First-principles data

When In2Sc3YN6 in No. 12 is calculated with PBEsol, the mean distance from N to its 6 nearest neighbours is 2.301 Å. As measured, CdS (phase not stated) has an ionisation energy of 6.7 eV (single crystal, (110) face, 1x1 surface). When the (110) surface plane of zinc-blende CdS (slab thickness = 10.5 Å) is calculated with PBE+D3(BJ), the ionization energy is 5.97 eV. We ran r2SCAN on Ta substituting for Nb in NbMo2 in P-3m1 (25% Ta) and found that its lattice constant a is 4.510 Å, its lattice constant c is 2.785 Å, its mean distance from the doped site to its 8 nearest neighbours is 2.777 Å and its change in volume per atom is 0.106 %. When NaH3SeO5 in No. 9 is calculated with r2SCAN, the mean electron mass is 0.64 m_e. When the (100) surface plane of YScO3 in No. 12 (slab thickness = 11.6 Å) is calculated with LDA, the ionization energy is 6.13 eV. We ran PET-OMat-S+D3(BJ) (machine-learned potential) on Y2ScAlN4 in P2/m and found that its volume is 12.1 Å³/atom. We ran revPBE+D3 on a neutral Al vacancy (site 1 of 2) in In3Al2P4As in Cm (30-atom cell, from the pure elements) (remark: doubtful: it includes the strain energy of another functional's geometry) and found that its defect formation energy is 3.36 eV. When a neutral Ga interstitial in InGaAl2O6 in R3 (40-atom cell, from the pure elements) is calculated with MS2 (remark: doubtful: it includes the strain energy of another functional's geometry), the defect formation energy is 6.73 eV. We ran HSE06@PBE on a sheet of Sn2S3Se in Pm (2 layers) and found that its calculated smallest direct gap is 1.770 eV. We ran r2SCAN on the (11-20) surface plane of AlGaInAs3 in No. 156 (slab thickness = 6.2 Å) and found that its mean distance to the nearest neighbour is 2.470 Å, its distance between the film's outermost nuclei is 4.864 Å and its shortest distance between two atoms is 2.420 Å. Experiment gives undoped MgGeO3 (Pbca) an optical gap of 5.68 eV (polycrystal, 295 K, diffuse reflectance). We ran B3LYP on the neutral oxygen vacancy (site 3 of 3) in MgGeO3 in No. 12 (calculated in a cell of 30 atoms) and found that its calculated widest gap near the Fermi level is 3.991 eV and its calculated gap between filled and empty levels is 3.991 eV. We ran HSE06@PBE on HfZr3O8 in Immm and found that its calculated widest gap near the Fermi level is 5.576 eV and its calculated gap between filled and empty levels is 5.576 eV.